Relaxed structures from a DFT study of B on Mo's site in MoO3 (Pnma)

They can include metastable forms and reference structures, such as a clean host or a free molecule. Learned potentials proposed many of the starting structures, and made any amorphous part.

A periodic cell (BMo31O96, charge +3), relaxed in r2SCAN+rVV10 with forces of up to 0.77 eV/Å left:
128
Lattice="0 7.3568 -7.8071 0 -7.3568 -7.8071 -13.7642 0 0" pbc="T T T"
B -13.623 0.014 -14.375
Mo -5.419 0.907 -13.974
O -3.761 0.926 -13.779
O -5.932 -0.935 -13.667
O -7.754 0.914 -13.68
O -9.959 -0.883 -13.599
O -0.883 -0.797 -13.64
O -12.731 0.758 -13.606
Mo -8.302 -0.924 -13.39
O -3.031 -0.988 -11.941
O -3.103 2.768 -11.869
Mo -1.451 2.763 -11.948
O -5.63 -2.773 -11.798
Mo -1.39 -0.935 -11.816
Mo -12.264 0.938 -11.803
O -5.657 0.921 -11.8
O -10.617 0.954 -11.8
O -0.875 -2.78 -11.65
O -8.106 -0.928 -11.663
O -12.771 2.768 -11.697
O -8.116 2.759 -11.655
O -10.605 -2.814 -11.557
O -12.749 -0.942 -11.6
O -0.917 0.908 -11.629
Mo -12.245 -2.783 -11.34
Mo -5.415 -2.763 -10.073
Mo -5.425 0.907 -10.078
Mo -5.41 4.587 -10.073
O -3.754 -2.74 -9.893
O -3.76 0.858 -9.929
O -3.747 4.589 -9.899
O -5.945 -4.601 -9.768
O -7.787 -2.771 -9.785
O -1.208 -0.966 -9.817
O -5.972 -0.928 -9.783
O -12.479 0.938 -9.821
O -7.786 0.92 -9.78
O -5.948 2.749 -9.768
O -1.228 2.739 -9.805
O -7.777 4.598 -9.777
O -1.095 -4.775 -9.728
O -9.976 -0.913 -9.672
O -9.972 2.782 -9.66
O -9.958 -4.649 -9.636
O -12.451 -2.806 -9.61
O -12.569 4.651 -9.614
Mo -8.279 -4.606 -9.487
Mo -8.314 -0.919 -9.485
Mo -8.311 2.764 -9.477
O -11.633 -5.58 -8.198
Mo -12.23 0.971 -8.056
Mo -1.504 2.683 -8.081
Mo -1.521 6.326 -8.15
Mo -1.354 -4.683 -8.01
Mo -1.426 -0.985 -8.038
O -3.153 2.663 -7.956
O -5.621 -6.447 -7.893
O -3.004 -4.649 -7.903
O -5.647 -2.757 -7.899
O -3.07 -1.003 -7.902
O -5.633 0.901 -7.898
O -10.591 0.982 -7.875
O -5.635 4.589 -7.895
O -3.154 6.42 -7.878
O -12.702 -4.585 -7.761
O -8.071 -4.61 -7.764
O -0.809 -2.827 -7.79
O -12.766 -0.88 -7.833
O -8.107 -0.926 -7.761
O -0.913 0.863 -7.824
O -12.846 2.755 -7.803
O -8.099 2.756 -7.752
O -1.009 4.552 -7.777
O -8.029 6.437 -7.745
O -10.549 -2.727 -7.623
O -10.695 4.657 -7.626
O -13.018 6.44 -7.558
O -0.826 -6.581 -7.545
Mo -12.194 -2.648 -7.449
Mo -12.337 4.603 -7.424
Mo -5.425 -2.767 -6.175
Mo -5.42 0.909 -6.172
Mo -5.413 4.579 -6.17
O -3.764 -2.789 -6.011
O -1.16 -0.968 -5.95
O -12.421 0.913 -5.963
O -3.76 0.915 -5.995
O -3.753 4.538 -6.001
O -5.973 -4.602 -5.878
O -1.111 -4.623 -5.862
O -7.789 -2.759 -5.873
O -5.952 -0.929 -5.861
O -7.768 0.911 -5.877
O -5.967 2.746 -5.872
O -1.248 2.739 -5.898
O -7.787 4.586 -5.874
O -9.95 -4.636 -5.812
O -9.974 2.718 -5.756
O -12.472 -2.688 -5.731
O -9.975 -0.878 -5.743
O -12.542 4.523 -5.698
Mo -8.292 -4.605 -5.573
Mo -8.312 -0.919 -5.565
Mo -8.312 2.749 -5.579
Mo -1.458 -0.944 -4.218
Mo -12.333 0.916 -4.239
Mo -1.429 2.738 -4.164
O -3.108 -0.926 -4.104
O -5.632 -2.776 -3.99
O -5.622 0.918 -3.99
O -0.858 0.888 -3.953
O -0.902 -2.754 -3.859
O -3.069 2.734 -3.937
O -12.854 -0.869 -3.797
O -8.106 -0.919 -3.84
O -10.736 0.908 -3.777
O -12.842 2.691 -3.794
O -8.108 2.744 -3.848
O -10.641 -2.693 -3.678
Mo -12.29 -2.721 -3.525
Mo -5.404 0.909 -2.266
O -3.744 0.898 -2.085
O -5.933 -0.93 -1.973
O -1.31 -0.882 -2.047
O -7.742 0.917 -1.973
O -9.956 -0.856 -1.762
Mo -8.293 -0.916 -1.656
O -12.087 0.878 -1.094

A periodic cell (BMo63O192, charge -3), relaxed in r2SCAN+rVV10 with forces of up to 0.15 eV/Å left:
256
Lattice="0 0 -15.6142 13.7642 0 -7.8071 0 -14.7136 -7.8071" pbc="T T T"
Mo 12.341 -11.956 -27.638
O 10.677 -11.967 -27.467
O 8.108 -13.794 -27.407
O 12.865 -13.794 -27.342
O 12.839 -10.105 -27.316
Mo 8.319 -13.794 -25.677
Mo 8.317 -10.124 -25.676
O 9.973 -13.795 -25.502
O 9.973 -10.123 -25.511
O 12.525 -8.267 -25.455
O 5.963 -13.794 -25.366
O 7.79 -11.958 -25.367
O 12.537 -11.954 -25.448
Mo 12.323 -11.953 -23.726
Mo 12.314 -8.273 -23.729
Mo 12.31 -4.601 -23.748
O 10.661 -11.955 -23.557
O 10.651 -8.28 -23.557
O 10.646 -4.618 -23.568
O 8.093 -13.794 -23.495
O 8.099 -10.117 -23.498
O 8.1 -6.44 -23.502
O 12.846 -13.794 -23.431
O 12.843 -10.113 -23.427
O 12.84 -6.453 -23.419
O 12.828 -2.831 -23.43
O 5.644 -11.949 -23.322
O 3.158 -13.793 -23.1
B 2.224 -13.798 -22.29
Mo 8.328 -13.795 -21.769
Mo 8.327 -10.116 -21.77
Mo 8.326 -6.436 -21.774
Mo 8.335 -2.76 -21.773
O 9.984 -13.795 -21.615
O 12.548 -11.948 -21.56
O 9.984 -10.116 -21.608
O 12.528 -8.273 -21.557
O 9.981 -6.436 -21.608
O 9.985 -2.778 -21.59
O 5.952 -13.794 -21.452
O 7.806 -11.955 -21.465
O 5.982 -10.109 -21.465
O 7.799 -8.274 -21.467
O 5.966 -6.437 -21.47
O 7.793 -4.598 -21.468
O 12.515 -4.62 -21.549
O 12.562 -0.941 -21.54
O 1.35 -13.797 -21.33
O 1.214 -10.059 -21.326
O 3.777 -8.286 -21.33
O 3.78 -11.886 -21.25
Mo 5.433 -11.949 -21.156
Mo 5.431 -8.279 -21.166
Mo 12.335 -11.954 -19.827
Mo 12.309 -8.271 -19.829
Mo 12.313 -4.595 -19.827
Mo 12.342 -0.918 -19.832
O 10.672 -11.96 -19.663
O 10.647 -8.27 -19.668
O 10.678 -0.908 -19.66
O 8.131 -13.794 -19.588
O 12.855 -13.795 -19.552
O 8.106 -10.112 -19.595
O 8.097 -6.432 -19.598
O 10.652 -4.6 -19.646
O 8.093 -2.755 -19.597
O 0.921 -11.936 -19.487
O 12.842 -10.105 -19.541
O 0.89 -8.25 -19.498
O 12.84 -6.438 -19.526
O 12.838 -2.77 -19.51
O 5.706 -11.95 -19.43
O 3.122 -10.091 -19.355
O 5.66 -8.272 -19.438
O 3.103 -6.432 -19.386
O 5.655 -4.596 -19.438
Mo 1.496 -13.794 -19.294
O 3.164 -13.794 -19.342
Mo 1.457 -10.104 -19.247
Mo 1.44 -6.427 -19.22
Mo 8.353 -13.794 -17.86
Mo 8.342 -10.112 -17.869
Mo 8.323 -6.43 -17.871
Mo 8.317 -2.751 -17.869
O 10.007 -13.793 -17.681
O 12.585 -11.942 -17.693
O 9.997 -10.103 -17.721
O 12.52 -8.251 -17.674
O 9.978 -6.427 -17.708
O 9.972 -2.753 -17.704
O 5.986 -13.794 -17.567
O 7.822 -11.953 -17.56
O 5.98 -10.109 -17.564
O 7.801 -8.271 -17.566
O 5.968 -6.43 -17.565
O 7.788 -4.592 -17.564
O 12.524 -4.608 -17.648
O 5.954 -2.752 -17.562
O 7.79 -0.917 -17.561
O 12.536 -0.921 -17.641
O 1.213 -13.794 -17.546
O 1.208 -10.081 -17.508
O 1.223 -6.423 -17.493
O 1.214 -2.806 -17.518
O 3.799 -11.943 -17.433
O 3.784 -8.261 -17.424
O 3.771 -4.594 -17.426
O 3.758 -0.907 -17.42
Mo 5.453 -11.953 -17.269
Mo 5.439 -8.27 -17.263
Mo 5.423 -4.586 -17.259
Mo 5.402 -0.909 -17.242
Mo 12.428 -11.977 -15.953
Mo 12.309 -8.274 -15.941
Mo 12.314 -4.603 -15.922
Mo 12.323 -0.922 -15.919
O 10.645 -8.257 -15.76
O 10.651 -4.596 -15.75
O 8.112 -13.794 -15.694
O 0.912 -11.942 -15.657
O 10.766 -11.827 -15.731
O 8.121 -10.111 -15.694
O 8.1 -6.435 -15.695
O 8.099 -2.758 -15.691
O 10.66 -0.921 -15.749
O 12.674 -13.794 -15.644
O 12.827 -10.043 -15.623
O 0.898 -8.265 -15.629
O 12.84 -6.423 -15.612
O 0.881 -4.627 -15.615
O 12.843 -2.762 -15.62
O 0.8 -1.053 -15.595
O 3.12 -13.794 -15.534
O 5.679 -11.953 -15.54
O 3.108 -10.102 -15.505
O 5.667 -8.274 -15.535
O 3.098 -6.419 -15.478
O 5.654 -4.598 -15.532
O 3.066 -2.688 -15.495
O 5.645 -0.926 -15.515
Mo 1.454 -13.794 -15.39
Mo 1.444 -10.099 -15.351
Mo 1.434 -6.405 -15.309
Mo 1.397 -2.701 -15.282
Mo 8.347 -13.794 -13.968
Mo 8.335 -10.115 -13.965
Mo 8.326 -6.44 -13.967
Mo 8.327 -2.759 -13.963
O 10.002 -13.795 -13.822
O 9.985 -10.095 -13.78
O 9.981 -6.441 -13.801
O 9.984 -2.76 -13.801
O 12.548 -0.928 -13.752
O 1.221 -13.794 -13.675
O 5.976 -13.794 -13.666
O 7.81 -11.957 -13.662
O 12.563 -11.933 -13.732
O 5.974 -10.117 -13.665
O 7.792 -8.277 -13.661
O 12.516 -8.255 -13.741
O 5.966 -6.438 -13.663
O 7.8 -4.602 -13.66
O 12.528 -4.603 -13.75
O 5.982 -2.766 -13.659
O 7.806 -0.92 -13.658
O 1.223 -10.097 -13.624
O 1.219 -6.438 -13.579
O 3.785 -11.95 -13.547
O 3.78 -8.278 -13.532
O 3.777 -4.59 -13.522
O 1.214 -2.814 -13.518
Mo 5.437 -11.958 -13.358
Mo 5.434 -8.279 -13.36
Mo 5.431 -4.596 -13.359
O 3.78 -0.989 -13.444
Mo 5.433 -0.926 -13.35
Mo 12.314 -8.28 -12.019
Mo 12.31 -4.605 -12.022
Mo 12.335 -0.922 -12.02
O 10.647 -4.607 -11.861
O 10.673 -0.916 -11.855
O 0.911 -11.931 -11.759
O 8.093 -10.12 -11.789
O 10.652 -8.274 -11.838
O 8.097 -6.443 -11.791
O 8.106 -2.763 -11.789
O 0.893 -8.271 -11.738
O 12.841 -6.436 -11.718
O 0.89 -4.624 -11.692
O 12.842 -2.771 -11.734
O 0.919 -0.939 -11.678
O 3.142 -13.794 -11.602
O 5.649 -11.956 -11.63
O 3.107 -10.115 -11.586
O 5.654 -8.28 -11.631
O 3.103 -6.443 -11.577
O 5.661 -4.604 -11.63
O 5.706 -0.925 -11.624
O 3.122 -2.783 -11.547
Mo 1.469 -13.794 -11.421
Mo 1.442 -10.12 -11.424
Mo 1.44 -6.448 -11.412
Mo 1.456 -2.77 -11.439
Mo 8.323 -6.445 -10.064
Mo 8.342 -2.764 -10.062
O 9.978 -6.449 -9.9
O 12.521 -4.624 -9.867
O 9.997 -2.774 -9.914
O 12.588 -0.934 -9.886
O 1.237 -13.794 -9.767
O 5.954 -10.123 -9.755
O 7.788 -8.283 -9.757
O 5.968 -6.445 -9.758
O 7.802 -4.604 -9.759
O 5.981 -2.766 -9.758
O 7.822 -0.923 -9.754
O 1.214 -10.069 -9.711
O 1.222 -6.451 -9.686
O 1.208 -2.795 -9.7
O 3.759 -11.966 -9.615
O 3.771 -8.281 -9.617
O 3.785 -4.612 -9.617
O 3.799 -0.931 -9.626
Mo 5.424 -8.289 -9.452
Mo 5.439 -4.605 -9.456
Mo 5.454 -0.922 -9.461
Mo 5.402 -11.966 -9.436
Mo 12.428 -0.898 -8.147
O 8.12 -2.764 -7.888
O 10.766 -1.047 -7.928
O 0.912 -0.933 -7.851
O 0.798 -11.821 -7.787
O 0.881 -8.248 -7.808
O 0.898 -4.61 -7.822
O 3.065 -10.189 -7.69
O 5.655 -8.278 -7.724
O 3.098 -6.454 -7.671
O 5.667 -4.601 -7.728
O 3.108 -2.772 -7.698
O 5.679 -0.922 -7.733
Mo 1.396 -10.174 -7.476
Mo 1.434 -6.469 -7.502
Mo 1.444 -2.776 -7.544
O 5.974 -2.758 -5.858
O 7.809 -0.918 -5.855
O 1.219 -6.437 -5.772
O 1.223 -2.778 -5.817
O 3.78 -4.595 -5.725
O 3.786 -0.925 -5.74
Mo 5.434 -4.596 -5.553
Mo 5.437 -0.917 -5.551
O 0.911 -0.944 -3.952
O 0.894 -4.604 -3.931
O 3.107 -2.756 -3.778
O 5.648 -0.919 -3.823
Mo 1.443 -2.755 -3.616

A periodic cell (BMo63O192, charge -1), relaxed in r2SCAN+rVV10 with forces of up to 0.13 eV/Å left:
256
Lattice="0 0 -15.6142 13.7642 0 -7.8071 0 -14.7136 -7.8071" pbc="T T T"
Mo 12.304 -11.955 -27.61
O 8.118 -13.792 -27.405
O 10.645 -11.939 -27.436
O 12.798 -13.799 -27.309
O 12.856 -10.106 -27.31
Mo 8.34 -13.792 -25.678
Mo 8.332 -10.113 -25.673
O 9.996 -13.792 -25.507
O 9.987 -10.1 -25.505
O 5.996 -13.792 -25.384
O 7.807 -11.952 -25.372
O 12.538 -11.933 -25.445
O 12.552 -8.255 -25.444
Mo 12.322 -11.946 -23.72
Mo 12.34 -8.254 -23.718
Mo 12.377 -4.556 -23.715
O 10.662 -11.94 -23.553
O 8.119 -13.792 -23.499
O 8.104 -10.112 -23.498
O 10.681 -8.253 -23.548
O 8.104 -6.434 -23.496
O 10.719 -4.541 -23.54
O 12.828 -13.796 -23.443
O 1.69 -13.135 -23.408
O 12.855 -10.097 -23.423
O 12.873 -6.408 -23.417
O 12.933 -2.705 -23.414
O 5.668 -11.969 -23.345
B 1.245 -14.199 -22.553
Mo 8.34 -13.792 -21.772
Mo 8.333 -10.112 -21.772
Mo 8.331 -6.435 -21.77
Mo 8.33 -2.758 -21.771
O 9.997 -13.793 -21.604
O 12.546 -11.931 -21.557
O 9.989 -10.105 -21.608
O 9.988 -6.433 -21.609
O 9.985 -2.76 -21.597
O 6.002 -13.791 -21.467
O 7.808 -11.952 -21.468
O 5.962 -10.118 -21.474
O 7.795 -8.274 -21.465
O 12.553 -8.271 -21.541
O 5.967 -6.435 -21.463
O 7.799 -4.598 -21.464
O 12.561 -4.589 -21.539
O 12.509 -0.948 -21.53
O 3.789 -12.02 -21.352
O 1.277 -10.053 -21.361
O 1.132 -13.956 -21.255
O 3.78 -8.279 -21.334
Mo 5.443 -11.96 -21.17
Mo 5.436 -8.277 -21.163
Mo 12.331 -11.959 -19.828
Mo 12.332 -8.284 -19.815
Mo 12.324 -4.609 -19.816
Mo 12.307 -0.932 -19.804
O 10.672 -11.946 -19.657
O 10.663 -4.619 -19.656
O 8.112 -13.791 -19.597
O 12.83 -13.801 -19.584
O 8.101 -10.111 -19.598
O 10.673 -8.279 -19.647
O 8.108 -6.435 -19.593
O 8.104 -2.759 -19.593
O 10.649 -0.94 -19.632
O 0.914 -11.929 -19.51
O 12.861 -10.118 -19.505
O 0.918 -8.258 -19.494
O 12.861 -6.45 -19.507
O 12.837 -2.784 -19.496
O 3.112 -13.818 -19.389
O 5.657 -11.952 -19.442
O 3.119 -10.125 -19.364
O 5.657 -8.277 -19.437
O 3.112 -6.427 -19.365
O 5.664 -4.591 -19.431
Mo 1.45 -13.802 -19.322
Mo 1.458 -10.111 -19.206
Mo 1.453 -6.423 -19.192
Mo 8.333 -13.792 -17.87
Mo 8.329 -10.112 -17.871
Mo 8.328 -6.436 -17.865
Mo 8.331 -2.76 -17.866
O 9.989 -13.789 -17.702
O 9.985 -10.107 -17.714
O 9.983 -6.446 -17.693
O 9.986 -2.777 -17.699
O 1.187 -13.798 -17.558
O 5.971 -13.793 -17.572
O 7.799 -11.952 -17.567
O 12.556 -11.991 -17.647
O 5.968 -10.112 -17.566
O 7.792 -8.274 -17.563
O 12.568 -8.299 -17.635
O 5.964 -6.433 -17.564
O 7.791 -4.597 -17.56
O 12.538 -4.629 -17.637
O 5.959 -2.749 -17.558
O 7.811 -0.919 -17.566
O 12.517 -0.947 -17.635
O 1.229 -10.081 -17.48
O 1.238 -6.423 -17.466
O 1.227 -2.625 -17.454
O 3.783 -11.95 -17.432
O 3.778 -8.268 -17.42
O 3.776 -4.581 -17.418
O 3.783 -0.847 -17.369
Mo 5.438 -11.954 -17.265
Mo 5.434 -8.273 -17.257
Mo 5.432 -4.591 -17.257
Mo 5.44 -0.905 -17.26
Mo 12.315 -11.989 -15.92
Mo 12.358 -8.311 -15.908
Mo 12.325 -4.62 -15.911
Mo 12.307 -0.932 -15.912
O 10.655 -11.893 -15.761
O 8.109 -13.793 -15.694
O 0.913 -11.934 -15.655
O 8.11 -10.11 -15.692
O 10.7 -8.323 -15.741
O 8.102 -6.438 -15.689
O 10.666 -4.621 -15.74
O 8.104 -2.759 -15.69
O 10.647 -0.932 -15.745
O 12.695 -13.8 -15.562
O 12.926 -10.152 -15.604
O 0.919 -8.248 -15.599
O 12.864 -6.465 -15.607
O 0.941 -4.55 -15.597
O 12.842 -2.78 -15.616
O 3.111 -13.797 -15.549
O 5.665 -11.954 -15.539
O 3.107 -10.102 -15.48
O 5.661 -8.273 -15.531
O 3.113 -6.41 -15.461
O 5.659 -4.598 -15.53
O 5.694 -0.9 -15.536
Mo 1.448 -13.794 -15.439
O 3.12 -2.728 -15.449
O 1.066 -0.742 -15.36
Mo 1.448 -10.097 -15.313
Mo 1.453 -6.39 -15.296
Mo 1.464 -2.65 -15.274
Mo 8.335 -13.793 -13.968
Mo 8.33 -10.114 -13.964
Mo 8.33 -6.439 -13.963
Mo 8.331 -2.761 -13.964
O 9.992 -13.798 -13.807
O 9.985 -10.108 -13.789
O 9.986 -6.447 -13.802
O 9.987 -2.77 -13.798
O 12.517 -0.95 -13.757
O 1.193 -13.798 -13.713
O 5.973 -13.794 -13.662
O 7.801 -11.955 -13.662
O 12.503 -11.938 -13.717
O 5.972 -10.113 -13.664
O 7.795 -8.275 -13.657
O 12.564 -8.286 -13.734
O 5.967 -6.435 -13.655
O 7.796 -4.598 -13.658
O 12.546 -4.614 -13.734
O 5.962 -2.752 -13.666
O 7.804 -0.919 -13.658
O 1.23 -10.101 -13.588
O 1.232 -6.428 -13.569
O 1.252 -2.772 -13.557
O 3.793 -0.844 -13.58
O 3.783 -11.946 -13.545
O 3.78 -8.274 -13.519
O 3.779 -4.592 -13.511
Mo 5.436 -11.954 -13.363
Mo 5.435 -8.276 -13.354
Mo 5.435 -4.594 -13.354
Mo 5.446 -0.91 -13.367
Mo 12.337 -8.277 -12.007
Mo 12.327 -4.603 -12.008
Mo 12.32 -0.927 -12.028
O 8.105 -10.112 -11.786
O 10.677 -8.268 -11.843
O 8.111 -6.437 -11.785
O 10.668 -4.614 -11.839
O 8.099 -2.761 -11.791
O 10.661 -0.929 -11.842
O 0.919 -11.939 -11.749
O 0.922 -8.29 -11.69
O 12.867 -6.434 -11.696
O 0.906 -4.619 -11.702
O 12.838 -2.768 -11.702
Mo 1.487 -13.81 -11.556
O 3.167 -13.821 -11.648
O 5.655 -11.949 -11.634
O 3.115 -10.132 -11.569
O 5.659 -8.279 -11.626
O 3.111 -6.441 -11.563
O 5.664 -4.594 -11.628
O 3.105 -2.743 -11.556
O 0.875 -0.988 -11.607
O 5.642 -0.92 -11.639
Mo 1.456 -10.139 -11.389
Mo 1.452 -6.448 -11.393
Mo 1.446 -2.774 -11.374
Mo 8.331 -6.437 -10.057
Mo 8.329 -2.761 -10.065
O 1.158 -14.015 -9.931
O 9.987 -6.428 -9.883
O 9.985 -2.773 -9.91
O 5.96 -10.119 -9.754
O 7.794 -8.275 -9.753
O 5.968 -6.438 -9.757
O 7.795 -4.599 -9.755
O 12.572 -4.574 -9.829
O 5.972 -2.759 -9.759
O 7.801 -0.919 -9.762
O 12.549 -0.899 -9.837
O 1.255 -10.159 -9.654
O 1.238 -6.447 -9.666
O 3.784 -12.014 -9.609
O 3.776 -8.28 -9.604
O 3.782 -4.601 -9.616
O 1.234 -2.842 -9.646
O 3.783 -0.929 -9.615
Mo 5.438 -11.964 -9.46
Mo 5.434 -8.278 -9.451
Mo 5.439 -0.919 -9.455
Mo 5.438 -4.597 -9.45
Mo 12.297 -0.889 -8.114
O 10.639 -0.983 -7.975
O 8.111 -2.759 -7.885
O 0.948 -8.285 -7.799
O 0.905 -4.623 -7.796
O 0.91 -0.945 -7.843
O 3.136 -10.196 -7.659
O 5.664 -8.273 -7.725
O 3.117 -6.425 -7.652
O 5.662 -4.597 -7.723
O 3.115 -2.768 -7.666
O 5.671 -0.919 -7.73
O 0.847 -11.984 -7.647
Mo 1.482 -10.12 -7.474
Mo 1.458 -6.438 -7.485
Mo 1.454 -2.77 -7.508
O 5.977 -2.758 -5.855
O 7.799 -0.917 -5.853
O 1.236 -6.433 -5.757
O 1.23 -2.819 -5.788
O 3.782 -4.59 -5.702
O 3.786 -0.933 -5.744
Mo 5.437 -0.919 -5.552
Mo 5.438 -4.594 -5.543
O 0.89 -0.98 -4.064
O 0.917 -4.58 -3.855
O 5.645 -0.924 -3.821
O 3.103 -2.721 -3.745
Mo 1.443 -2.723 -3.578
